DFT results

PbFe2I6 [C2/m]
functional: TASK
largest spin moment on one atom: 3.625 μB

La2FeAlO6 [I4/m], +3% (001) biaxial strain
functional: PBEsol+U
remark: not the ground state
largest spin moment on one atom: 4.256 μB

gadolinium orthovanadate [P4/nbm], -1% strain applied along the [110] axis
functional: r2SCAN meta-GGA
largest spin moment on one atom: 6.942 μB
energy relative to the unstrained cell: 0.550 meV/atom
uniaxial stress, positive in tension: -1.458 GPa

Na2MoOF5 [I4mm]
functional: WC
largest spin moment on one atom: 0.833 μB

NaCrTiS4 [Cm], under 10 GPa
functional: PBEsol+SOC
largest spin moment on one atom: 2.620 μB
largest orbital moment on one atom, in size: 0.016 μB

RbCrS2 [R3m], -2% (10-10) biaxial strain
functional: DFT (PBEsol)
largest spin moment on one atom: 2.822 μB
energy relative to the unstrained cell: 6.538 meV/atom
mean in-plane stress, positive in tension: -2.582 GPa

HgMn4S2Te3 [R3m]
functional: r2SCAN+rVV10
remark: not the ground state
largest spin moment on one atom: 4.590 μB

BaMn2Bi2 [I4/mmm]
functional: PBEsol+SOC
largest spin moment on one atom: 3.882 μB
largest orbital moment on one atom, in size: 0.096 μB
measured: ordered moment 3.83 μB (ThCr2Si2-type, single crystal, for Mn, 4 K, single-crystal neutron diffraction)

M'-type gadolinium orthotantalate, +4.5% shear deformation between [010] and [100]
functional: M06-SX
largest spin moment on one atom: 6.889 μB

Ba3Ti2Te6 [I4/mmm]
functional: HSE06 hybrid DFT
largest spin moment on one atom: 0.927 μB

CsVI3 [P63/mmc]
functional: DFT (PBEsol)
remark: not the ground state
largest spin moment on one atom: 2.699 μB
measured: ordered moment 1.64 μB (for V, neutron diffraction)

PbRuTeO6 [P312], under 5 GPa
functional: DFT (PBEsol)
largest spin moment on one atom: 1.142 μB